According to DFT-PBE, the neutral v_Ca defect (12-fold site) in Ca3Al2Ge2 [Immm] (vs. pure elements, 35 atoms/cell) has a formation energy of 2.6 eV.
At the MACE-MPA-0+D3(BJ) (machine-learned potential) level, a neutral Te vacancy (site 2 of 2) in Zn6SSe3Te2 [P3m1] (36-atom cell, from the pure elements) shows a formation energy of 2.9 eV.
According to DFT-PBE, Sc4O3Se2S [C2] has a hole mass (harmonic mean over directions) of 0.622 m_e, a shear modulus (Hill average) of 34.11 GPa, a Young's modulus (Hill average) of 92.26 GPa, a highest zone-centre vibration of the computed cell of 413.8 cm⁻¹, an energy of mixing from Sc4O3S3 and Sc4O3Se3 in the R32 structure of 0.943 meV/atom and a Poisson's ratio (Hill average) of 0.352.
According to PBE+rVV10L, Na2Mn3O7 [P-1] has a largest spin moment on one atom of 2.730 μB.
At the PBEsol+D3 level, a sheet of InOCl [Pmmn] (1 layer) shows an ionization potential of 7.7 eV.
At the vdW-DF-cx level, Sn3S2 [P2_1/m] shows a calculated band gap of 0.0 eV.
According to DFT-PBEsol, rock-salt LuS [Fm-3m] has a density of states within about 0.2 eV of the Fermi level of 0.404 states/eV per atom and a mean Fermi velocity of 9.553 10⁵ m/s.
At the PBE+D3 level, a 2D form of ordered GaSe0.5S0.5 [P3m1] (3L) (remark: doubtful) shows an electron affinity of 4.1 eV.
According to DFT-PBE, ordered CGe0.5Si2.5(0 1 0) [Cm] (film 3.5 angstroms in thickness) (remark: doubtful) has a density of states within about 0.2 eV of the Fermi level of 0.565 states/eV per atom.
According to PET-MAD-S 1.6+D3(BJ) (machine-learned potential), the S_Se defect in BiSb3SeTe5 [Cm] (on 1 of 4 sublattice sites) has a substitution energy of 0.0 eV.
At the DFT-PBEsol level, Tl2ZnGeSe4 [I-42m] (remark: doubtful: the gap is so narrow that the bands may be inverted) shows a mean electron effective mass of 0.35 electron masses.
At the DFT-PBE level, the neutral Te_Bi defect in a sheet of GeBi2Te4 (supercell size: 28 atoms) shows a height between the outermost atoms of 11.19 Å, a mean outward shift of the defect site's first shell of neighbours of 0.110 Å and a largest shift of a host atom of 0.294 Å.
At the DFT-r2SCAN level, pyrite-type NiS2 (remark: doubtful: it includes the strain energy of another functional's geometry) shows a formation energy of -0.3 eV per atom. When it is measured, the formation enthalpy is -34 kcal/mol (298 K).
At the LAK level, ordered InSb0.25As0.5P0.25 [P-42m] shows a volume of 31 Å³ per atom.
According to DFT (LDA), rhombohedral Bi(0001) [R-3m] (film 11.6 angstroms in thickness) (remark: doubtful: it includes the strain energy of another functional's geometry) has a surface energy of 0.3 J/m². Experimentally, Bi (phase not stated) has a mean surface energy of 0.5 J/m² (513 K).
According to DFT-PBEsol, a 2D form of ScInSb2Te6 has a lattice constant a of 4.187 Å, a lattice constant b of 7.333 Å and a height between the outermost atoms of 7.246 Å.
At the DFT-r2SCAN level, the La_Ba defect (12-fold site) in Ba3SrNb2O9 [P-3m1] (on 1 of 6 sublattice sites) (remark: doubtful) shows a net spin moment of the cell of 0.500 μB and a largest spin moment on one atom of 0.096 μB.
At the DFT-PBEsol level, the Al_Ga defect in GaP [I-4m2] (+2.4% biaxial strain in the (001) plane, 1/16 doping) shows a lattice constant a of 3.936 Å, a lattice constant c of 5.321 Å, a mean distance from the doped site to its 4 nearest neighbours of 2.381 Å and a change in volume per atom of 0.067 %.
At the DFT-PBE level, AuCu3-type LaPb3 shows a density of states within about 0.4 eV of the Fermi level of 0.641 states/eV per atom, a Drude plasma energy (mean over directions) of 6.349 eV and a resistivity times mean free path, ρλ (mean over directions) of 10.62 10⁻¹⁶ Ω m².
According to DFT-PBEsol, ordered Mg0.25Zn0.75O [Amm2] has a volume of 12 Å³ per atom.
According to SevenNet-l3i5 (machine-learned potential), the Zn_Li defect in B1 LiCl (on 1 of 27 sublattice sites) has a substitution energy of 2.1 eV.
At the DFT-PBEsol level, a (110)-oriented film of NiPt (approx. thickness: 8 Å, orientation: {100} (parent cubic basis), substitution: Cu for outermost Pt) shows a work function of 4.4 eV.
According to HSE06@PBE, LiZnN [F-43m] has a calculated smallest direct gap of 1.694 eV. As measured, it has a band gap of 1.91 eV (at an unstated temperature).
At the DFT-PBE level, InN shows a formation energy of 0.1 eV per atom. Measurements on it find a formation enthalpy of -4.8 kcal/mol, or -0.104 eV/atom (298 K).